First-principles data

formula & space group & lab value & functional & mean atomic volume [Å^3/atom] \\
\hline
yttrium hexaboride & Pm-3m & - & BLYP & 10.0 \\
zircon erbium orthovanadate & - & volume = 13.17 Å³/atom (diffraction) & HSE & 12.9 \\